Computed values

PbAs2S2Te2 in R-3m by rVV10 -> wavenumber of the lowest-lying optical phonon at the Brillouin zone centre (negative if imaginary) 30.55 cm-1
ordered W0.5Mo0.5Si2 in C2/m, under biaxial strain of -4.5% in the (001) plane, other dimensions fixed by DFT (PBE) -> calculated Eg 0.00 eV
ordered In0.5Ga0.5S in P3m1 by r2SCAN+D3(BJ) -> V/N 23.8 Å³/atom
HfSTe, freestanding sheet, +0.5% equibiaxial in-plane strain by DFT (PBE) -> E_vac − EF 4.62 eV
Ta in Im-3m, +1.6% uniaxial strain along [110] by DFT (PBE) -> calculated Eg 0.00 eV [observed: unstrained Ta (Im-3m): band gap 0 eV (a metal, no gap)]
cubic Cs3Sb, (110)-plane biaxial strain: +2.4% by PBE+D3(BJ) -> V/N 50.5 Å³/atom
NiSi2 in Fm-3m, +1% biaxial strain in the (110) plane by optB88-vdW -> mean density of states in a window of roughly ±0.2 eV centred on EF 0.292 states/eV per atom, ⟨vF⟩ 6.873 10⁵ m/s
Ba2AlTaO6 in P4/mmm, +1.8% shear, axes [100] and [001] by SevenNet-0+D3(BJ) (machine-learned potential) -> strain energy 1.475 meV atom⁻¹, shear stress τ 2.022 GPa
Ti3NbO8 in P2/m by DFT (PBE) -> shortest bond length from O to its first coordination sphere 1.947 Å, maximum distance from O to its first-shell neighbors 2.043 Å
ordered Si0.75Ge0.25O2 in Pmmm by PBE0@PBE -> calculated minimum vertical band gap 6.880 eV
Ta2WTiSi4 in Pmm2 by optB88-vdW -> mean density of states in a window of roughly ±0.2 eV centred on EF 0.444 states/eV per atom
YInAlN3 in I4mm, at 5 GPa by DFT (PBEsol) -> volume change -2.640 %
La2ZrN2S2 in P-6m2 by DFT (r2SCAN) -> cell length a 3.714 Å, unit-cell parameter c 12.07 Å, density ρ 5.310 g cm⁻³, mean nearest-neighbour (NN) spacing 2.510 Å
ordered Hf0.6Zr0.4N in I4/mmm by DFT (PBEsol) -> cell length a 3.191 Å, unit-cell parameter c 22.62 Å, density ρ 11.36 g cm⁻³, mean nearest-neighbour (NN) spacing 2.240 Å, shortest bond length from Hf to its first coordination sphere 2.227 Å, maximum distance from Hf to its first-shell neighbors 2.256 Å
In3SbP2 in Cc by MACE-MPA-0+D3(BJ) (machine-learned potential) -> formation energy -0.12 eV atom⁻¹
ZrTiMo4N6 in P-3m1, +1.5% biaxial strain in the (0001) plane by DFT (PBEsol) -> strain component in the direction normal to (0001) -0.785 %
La2Mn3AuSi4 in P-4m2 by PET-OMat-S (machine-learned potential) -> C44 76.63 GPa
rock-salt ZrS by DFT (LDA) -> V/N 16.8 Å³/atom [observed: ZrS (P4/nmm): volume 19.88 Å³/atom (diffraction)]
moissanite-6H (SiC), initial space group P63mc, form 2 by non-SCC DFTB (tight binding) -> E − E(P63mc, form 1) -2.67 meV atom⁻¹
Pb8S3Se5 in Pmm2 by DFT (LDA) (remark: doubtful: it includes the strain energy of another functional's geometry) -> formation energy -0.53 eV atom⁻¹
Cs2PtBr6 in Fm-3m by GW (G₀W₀@PBEsol) -> calculated Eg 3.49 eV [observed: optical gap 1.88 eV (powder)]
Ni3In2PBr in R3m, (0001)-plane biaxial strain: +1% by DFT (PBEsol) -> V/N 16.5 Å³/atom
YCd4PO4 in P4/mmm, under biaxial strain of +2.4% in the (001) plane, other dimensions fixed by CHGNet 0.3.0 (machine-learned potential) -> strain energy 14.16 meV atom⁻¹, average of the two in-plane principal stresses (tension taken as positive) 5.355 GPa
PbNb2O6 in R3, (0001)-plane biaxial strain: +1% by HSE06@PBE -> calculated Eg 4.49 eV
BaAlSiH in P3m1, -0.5% biaxial strain in the (0001) plane by HSE06@PBE -> calculated minimum vertical band gap 1.569 eV
ordered Sn0.25Ge0.75 in R3m, under uniaxial strain of -0.5% in the [11-20] direction by PBE+D3 -> mean density of states in a window of roughly ±0.2 eV centred on EF 0.059 states/eV per atom
Sc5Al2N7 in C2/m by DFT (PBEsol) -> cell length a 10.21 Å, b 3.079 Å, unit-cell parameter c 9.329 Å, density ρ 4.296 g cm⁻³, mean nearest-neighbour (NN) spacing 2.144 Å, conventional-cell β 96.38 °
NbPt3 in Pm-3m by DFT (LDA) -> wavenumber of the lowest-lying optical phonon at the Brillouin zone centre (negative if imaginary) 109.2 cm-1
Hg7SSe6 in Imm2 by DFT (PBEsol) -> formation energy -0.19 eV atom⁻¹
Zn2SiGeN4 in Pc, (001)-plane biaxial strain: -2% by MACE-MPA-0 (machine-learned potential) -> V/N 11.0 Å³/atom
V2O5 in I4/mmm by PW91 -> V/N 15.6 Å³/atom [observed: V2O5 (Pmmn): volume 12.65 Å³/atom (diffraction)]
CdPbSbCl in P3m1 by r2SCAN+rVV10 -> mean density of states in a window of roughly ±0.2 eV centred on EF 0.314 states/eV per atom